DFT results

Ta3WS7Se (space group P3m1)
functional: PBE+D3(BJ)
volume: 18 Å³ per atom

BiSbTe3, 2D sheet
functional: DFT (PBE)
ionization potential: 5.1 eV

NaCdNi2F7 (space group Imma)
functional: PBE+U
formation energy: -2.5 eV per atom

Li2GeTeO6 (space group R3, No. 146), (0001) plane strained biaxially by +2%
functional: HSEsol
calculated band gap: 2.9 eV
measured: unstrained Li2GeTeO6 (R3): band gap = 4.65 eV (powder, diffuse reflectance)

ZnGa6SiN8 (space group Pm), at 12 GPa
functional: DFT-LDA
calculated band gap: 2.0 eV

BaSrCdAs2 (space group P3m1, No. 156)
functional: DFT (PBEsol)
shear modulus (Hill average): 18.83 GPa
Young's modulus (Hill average): 49.14 GPa
elastic constant C11: 72.11 GPa
elastic constant C12: 35.62 GPa
elastic constant C13: 29.21 GPa
elastic constant C33: 52.10 GPa

ZrPt3Se8 (space group C2/m, No. 12), -1.5% uniaxial strain parallel to [001]
functional: DFT (PBE)
density of states within about 0.4 eV of the Fermi level: 0.247 states/eV per atom

Co2Ni3Si10 (space group Immm, No. 71), (001) plane strained biaxially by +1%
functional: DFT (PBEsol)
density of states within about 0.4 eV of the Fermi level: 0.187 states/eV per atom
energy relative to the unstrained cell: 2.639 meV/atom
mean in-plane stress, positive in tension: 3.216 GPa

Cu2ZrP2 (space group P-3m1, No. 164)
functional: DFT (PBEsol)
volume: 15 Å³ per atom

HfTiSi4 (space group Amm2, No. 38), -0.5% uniaxial strain parallel to [001]
functional: DFT (PBE)
volume: 15 Å³ per atom

10H-silicon carbide (space group P3m1, No. 156), at a pressure of 15 GPa
functional: r2SCAN meta-GGA
mean electron effective mass: 0.46 electron masses
measured: SiC (phase not stated) at ambient pressure: electron mass = 0.6 m_e (mean value)

LiBiO2 (space group P4mm, No. 99)
functional: GW (G₀W₀@PBE)
calculated smallest direct gap: 2.225 eV

MgCdZn2O4 (space group P3m1), +2.25% biaxial strain in the (11-20) plane, other dimensions held
functional: PBE0@PBE
calculated band gap: 2.7 eV

Zr5Nb2N7 (space group C2/m, No. 12)
functional: r2SCAN meta-GGA
density of states within about 0.4 eV of the Fermi level: 0.286 states/eV per atom

SnO (tin monoxide) (space group Pmn21, No. 31)
functional: rev-vdW-DF2
energy relative to the Cmc21 structure: -39.37 meV/atom

half-Heusler TaFeSb (space group F-43m, No. 216), -3% uniaxial strain parallel to [110]
functional: CHGNet 0.3.0 (machine-learned potential)
volume: 18 Å³ per atom

VTaNbC3 (space group C2/m, No. 12), ordered C2/m structure with 56% unlike-atom pairs
functional: PET-OMat-S (machine-learned potential)
formation energy: -0.5 eV per atom

Cs2Zn3GeAs4 (space group C222, No. 21)
functional: DFT (PBEsol)
volume: 25 Å³ per atom

PbGeO2 (space group Cm, No. 8), at a pressure of 2 GPa
functional: GLLB-SC
calculated band gap: 2.5 eV

Fe6CoNi (space group Amm2, No. 38), (001) plane strained biaxially by -0.5%
functional: PET-OMat-S (machine-learned potential)
energy relative to the unstrained cell: 0.567 meV/atom
mean in-plane stress, positive in tension: -1.593 GPa

Pb2SnHf3O9 (space group P-3m1)
functional: SevenNet-0 (machine-learned potential)
lowest optical phonon at the zone centre (negative if imaginary): -161.4 cm⁻¹

LaYS3 (space group P3m1)
functional: DFT (PBEsol)
remark: doubtful
static dielectric constant: 19

K5Sr2As3 (space group I4/mmm, No. 139)
functional: rSCAN
calculated band gap: 0.5 eV

MgZnAl4O8 (space group F-43m, No. 216), (001) plane strained biaxially by +3.6%
functional: rigid-ion Morse (force field)
energy relative to the unstrained cell: 14.56 meV/atom
mean in-plane stress, positive in tension: 6.636 GPa

SnGe (space group P63/mmc, No. 194)
functional: r²SCAN+rVV10
remark: doubtful: it includes the strain energy of another functional's geometry
formation energy: 0.3 eV per atom

InAu2Sb3 (space group Imm2, No. 44)
functional: DFT (PBE)
calculated band gap: 0.0 eV

Sc4InN5 (space group I4/mmm, No. 139)
functional: DFT (PBE)
lattice constant a: 3.218 Å
lattice constant c: 22.90 Å
density: 5.106 g/cm³
mean distance to the nearest neighbour: 2.243 Å
shortest distance from Sc to its first shell of neighbours: 2.218 Å
longest distance from Sc to its first shell of neighbours: 2.342 Å

SiS2-type beryllium bromide, -3% uniaxial strain parallel to [001]
functional: PBE+D3(BJ)
energy relative to the unstrained cell: 3.655 meV/atom
uniaxial stress, positive in tension: -1.398 GPa

CuInP2Se6 (space group P-31c)
functional: PBE+D3(BJ)
volume: 23 Å³ per atom

AlPt2 (space group I4/mmm, No. 139)
functional: DFT (PBEsol)
lowest optical phonon at the zone centre (negative if imaginary): 74.14 cm⁻¹

SrHCl (space group P63/mmc)
functional: DFT (PBE)
calculated band gap: 4.2 eV

WNb3Se7Te (space group P3m1, No. 156), (0001) plane strained biaxially by -1.5%
functional: r²SCAN+D3(BJ)
energy relative to the unstrained cell: 6.776 meV/atom
mean in-plane stress, positive in tension: -3.067 GPa